First-principles data

- PtPdCd (No. 12): PET-OMat-S (machine-learned potential) bulk elastic modulus 146 GPa
- TiSn2Se6 (C2/m): r²SCAN+rVV10 (remark: without LO-TO splitting) highest-frequency Γ mode without LO–TO splitting 270 cm⁻¹
- Sc7AlN8 (No. 65): DFT (PBEsol) formation energy from the elements -1.93 eV atom⁻¹
- ScTa5 (No. 65): DFT (PBEsol) (remark: without LO-TO splitting) highest-frequency Γ mode without LO–TO splitting 229 cm⁻¹
- rhombohedral perovskite PrNiO3: PBEsol+DMFT highest long-lived on-site d-electron moment in the paramagnetic (PM) phase 0.599 Bohr magnetons, largest instantaneous d-electron local moment 1.360 Bohr magnetons, ratio of the quasiparticle effective mass to the band mass 2.694
- BeGa2Te3Se (P1): HSE06 hybrid DFT highest zone-center phonon frequency of the computed cell 469.9 cm⁻¹
- MoTaO4 (No. 113): DFT (PBEsol) lowest ω_opt(Γ) (< 0 if imaginary) 105.2 cm⁻¹
- L12 TiPd3, +1.5% strain applied along the [111] axis: CHGNet 0.3.0 (machine-learned potential) (remark: without LO-TO splitting) highest-frequency Γ mode without LO–TO splitting 157 cm⁻¹
- NaKPdH2 (No. 107): r2SCAN meta-GGA (remark: doubtful) c lattice constant 12.57 angstrom
- LiRh2Ge (No. 71): HSE06 hybrid DFT near-Fermi-level density of states (DOS, window half-width ≈ 0.4 eV) 0.200 states/eV per atom
- CdZn3O4 (R3m), at 3 GPa: DFT (PBEsol) lowest ω_opt(Γ) (< 0 if imaginary) 36.48 cm⁻¹
- CaRu2As2 (No. 139): r2SCAN meta-GGA length of lattice vector a 4.180 angstrom, c lattice constant 10.36 angstrom, density 7.196 g/cm3, average nearest-neighbor distance ⟨dNN⟩ 2.583 angstrom
- Zr3Te2Se (No. 155): optB88-vdW formation energy from the elements -1.07 eV atom⁻¹
- silver metaborate (AgBO2) (No. 122): DFT (PBEsol) isotropic shear modulus μ (Hill approximation) 83.57 GPa, Young's modulus (Voigt–Reuss–Hill average) 221.1 GPa, elastic stiffness coefficient c11 339.1 GPa, elastic stiffness coefficient c12 137.2 GPa, elastic stiffness coefficient c13 164.1 GPa
- Sr2MgN6C6O6 (No. 148): HSE06 hybrid DFT theoretical band gap Eg 5.80 eV
- Ca4B2O6BrCl (No. 156): r2SCAN meta-GGA (remark: without LO-TO splitting) highest-frequency Γ mode without LO–TO splitting 1283 cm⁻¹
- V7Pt (No. 139): DFT (PBEsol) bulk elastic modulus 221 GPa
- K2HfWO6 (No. 225): DFT (PBEsol) atomic volume 12.9 Å³/atom
- Nb2Ru3Co (No. 166): HSE03 theoretical band gap Eg 0.00 eV
- silicon dioxide (SiO2) (No. 182): TPSSh theoretical Eg (direct) 6.895 eV; vs experimental value: SiO2 (P42/mnm): optical gap 8.75 eV (single crystal, 290 K, optical absorption threshold)
- HgMg3Se3Te (No. 156), biaxially strained by +1.2% in the (11-20) plane: HSE06 hybrid DFT theoretical Eg (direct) 1.166 eV, strain energy Es 1.699 meV/atom, mean in-plane stress σ∥ (positive = tensile) 0.802 GPa
- ZrNi2P2 (No. 139): HSE06 hybrid DFT near-Fermi-level density of states (DOS, window half-width ≈ 0.2 eV) 0.175 states/eV per atom
- ScNiC2 (Amm2): r2SCAN meta-GGA near-Fermi-level density of states (DOS, window half-width ≈ 0.2 eV) 0.309 states/eV per atom, ⟨vF⟩ 3.320 10⁵ m/s, isotropic shear modulus μ (Hill approximation) 104.2 GPa, Young's modulus (Voigt–Reuss–Hill average) 262.8 GPa, Poisson's ratio (Hill) 0.261, longitudinal wave speed cL in a polycrystal 8.040 km s⁻¹
- In2AlBAs4 (No. 38), biaxially strained by +0.75% in the (001) plane: r2SCAN meta-GGA longest B bond length in the first coordination shell 2.333 angstrom, strain along the (001) plane normal -0.729 %